First-principles data

Task: estimate the DFT-r2SCAN result for monoclinic CsTlIn2Cl4 (space group P2/m, #10).
Answer: K0 20 GPa

Q: What does DFT-r2SCAN give for trigonal Mg2Y3Sn (space group P-3m1, #164) (at the lattice parameters of Mg2Y3Al)?
A: The K0 is 59 GPa.

Task: estimate the MACE-MPA-0 (machine-learned potential) result for RuCuZn2 (space group P42/mmc).
Answer: K0 142 GPa

Q: What does SevenNet-l3i5 (machine-learned potential) give for monoclinic CuCdAlS3 (space group Cm, #8)?
A: The K0 is 64 GPa.

Q: What does MACE-MPA-0 (machine-learned potential) give for trigonal Au7Ag2 (space group P-31m, #162)?
A: The K0 is 120 GPa.

Task: estimate the r2SCAN+D3(BJ) result for NbSn2S6 (space group C2/m).
Answer: K0 37 GPa

Q: What does MACE-MPA-0 (machine-learned potential) give for tetragonal HfTa2Fe3 (space group P4/mmm, #123)?
A: The K0 is 176 GPa.

Q: What does SevenNet-0 (machine-learned potential) give for orthorhombic HfIrPd (space group Cmcm, #63) (remark: doubtful: it relaxed to a cell whose proportions differ from the given one's by over 8%)?
A: The K0 is 182 GPa.

Q: What does DFT-PBEsol give for CsKS (space group Pnma) (on the lattice of RbKS)?
A: The K0 is 27 GPa.

Q: What does DFT-r2SCAN give for HgScAu (space group P63/mmc)?
A: The K0 is 101 GPa.

Task: estimate the MACE-MPA-0 (machine-learned potential) result for tetragonal Ti10Mn8FeNi (space group I4/mmm, #139).
Answer: K0 165 GPa

As measured, NiAl (Pm-3m) has a bulk modulus of 158 GPa.
Q: What does DFT-r2SCAN give for B2 nickel monoaluminide (remark: doubtful)?
A: The K0 is 185 GPa.

Q: What does SevenNet-0 (machine-learned potential) give for tetragonal In8As7Sb (space group P-4m2, #115)?
A: The K0 is 40 GPa.

Task: estimate the DFT-HSE06 result for Zr3PtNiAgAl3 (space group P-6).
Answer: K0 141 GPa

Task: estimate the DFT-HSE06 result for hexagonal Sc4GaC2Pb (space group P-6m2, #187).
Answer: K0 96 GPa

Q: What does DFT-HSE06 give for orthorhombic MoPtAu (space group Cmmm, #65) (at the lattice parameters of MoPdPt)?
A: The K0 is 316 GPa.